Calculated properties

Q: What does TASK give for Zr<sub>3</sub>Se<sub>2</sub>S<sub>4</sub> [P-1]?
A: The theoretical lowest direct band-gap energy E<sub>dir</sub> is 1.877 eV.

Task: estimate the r²SCAN result for a 2D sheet of Zr<sub>2</sub>S<sub>3</sub>Se (keeping the Sn<sub>2</sub>S<sub>3</sub>Se lattice).
Answer: theoretical lowest direct band-gap energy E<sub>dir</sub> 1.207 eV

Q: What does HSEsol give for c-boron phosphide?
A: The theoretical lowest direct band-gap energy E<sub>dir</sub> is 4.338 eV.
Experimentally, BP (F-43m) has a smallest direct gap of 4.25 eV (film, photo- and electroreflectance).

Q: What does HSE06@PBE give for In2Ga3YN6 [P3m1]?
A: The theoretical lowest direct band-gap energy E<sub>dir</sub> is 1.583 eV.

Q: What does PBE0@PBE give for WMoO<sub>6</sub> [P2<sub>1</sub>]?
A: The theoretical lowest direct band-gap energy E<sub>dir</sub> is 3.630 eV.

Task: estimate the HSE06@PBE result for a sheet of Ge2PBr (-1.2% uniaxial strain along a shortest lattice vector).
Answer: theoretical lowest direct band-gap energy E<sub>dir</sub> 1.926 eV

Q: What does BLYP give for GeIn2Sb2Te7 [P3m1] (remark: doubtful: the gap is so narrow that the bands may be crossed or inverted)?
A: The theoretical lowest direct band-gap energy E<sub>dir</sub> is 0.458 eV.

Task: estimate the HSE result for Li<sub>2</sub>TiF<sub>6</sub> (lithium hexafluorotitanate) [P4<sub>2</sub>/mnm] ((001) plane strained biaxially by -1.5%).
Answer: theoretical lowest direct band-gap energy E<sub>dir</sub> 6.693 eV

Q: What does revTPSS give for Sc<sub>2</sub>Cd<sub>3</sub>SnO<sub>8</sub> [Cm]?
A: The theoretical lowest direct band-gap energy E<sub>dir</sub> is 1.255 eV.

Task: estimate the GGA-PBEsol result for SrCaPI [Pmm2] (at a pressure of 1.5 GPa).
Answer: theoretical lowest direct band-gap energy E<sub>dir</sub> 1.134 eV

Task: estimate the B3LYP result for Sn5S3Se7 [Cm] (+0.8% biaxial strain in the (010) plane).
Answer: theoretical lowest direct band-gap energy E<sub>dir</sub> 1.742 eV

Q: What does GGA-PBE give for GeO<sub>2</sub> (germanium dioxide) [P6<sub>2</sub>22] (keeping the TiO<sub>2</sub> lattice)?
A: The theoretical lowest direct band-gap energy E<sub>dir</sub> is 1.263 eV.
When unstrained GeO2 (rutile, P42/mnm) is measured, the band gap is 4.68 eV.

Q: What does GLLB-SC give for W<sub>3</sub>MoTe<sub>8</sub> [Pmm2] ((010) plane strained biaxially by +3%)?
A: The theoretical lowest direct band-gap energy E<sub>dir</sub> is 0.962 eV.

Task: estimate the WC result for GaAlSb<sub>2</sub> [R3m] (at a pressure of 0.5 GPa).
Answer: theoretical lowest direct band-gap energy E<sub>dir</sub> 0.188 eV

Q: What does r²SCAN give for ScLuY2O6 [I-42m]?
A: The theoretical lowest direct band-gap energy E<sub>dir</sub> is 2.282 eV.

Task: estimate the HSE result for Cd4Te3Se [P-43m] (-1% biaxial strain in the (111) plane).
Answer: theoretical lowest direct band-gap energy E<sub>dir</sub> 1.047 eV

Task: estimate the GFN1-xTB (tight binding) result for willemite-II silicon nitride [I-43d] ((111) plane strained biaxially by -1.5%).
Answer: theoretical lowest direct band-gap energy E<sub>dir</sub> 4.892 eV
Experiment gives unstrained Si3N4 (cubic spinel, Fd-3m) a band gap of 4.8 eV (powder, soft X-ray absorption and emission spectroscopy).

Task: estimate the HSE06@PBE result for Mg2Sn2S3Se [Cm].
Answer: theoretical lowest direct band-gap energy E<sub>dir</sub> 1.437 eV

Task: estimate the HSE06@PBE result for 4H-zinc sulfide ((0001) plane strained biaxially by +1.5%).
Answer: theoretical lowest direct band-gap energy E<sub>dir</sub> 3.457 eV
Measurements on unstrained ZnS (4H, P63mc) find a band gap of 3.85 eV.

Q: What does r²SCAN give for SiSe<sub>2</sub> (silicon diselenide) [P3<sub>2</sub>21]?
A: The theoretical lowest direct band-gap energy E<sub>dir</sub> is 2.192 eV.

Q: What does GW (G0W0 from PBE) give for HfSSe [P2/m]?
A: The theoretical lowest direct band-gap energy E<sub>dir</sub> is 1.392 eV.

Task: estimate the PBE0 result for RbKH2 [P4/mmm].
Answer: theoretical lowest direct band-gap energy E<sub>dir</sub> 4.573 eV

Q: What does vdW-DF-cx give for WSTe [R3m] (at a pressure of 2 GPa)?
A: The theoretical lowest direct band-gap energy E<sub>dir</sub> is 1.420 eV.

Q: What does PBE0@PBE give for LiNbBr<sub>6</sub> [R-3]?
A: The theoretical lowest direct band-gap energy E<sub>dir</sub> is 3.333 eV.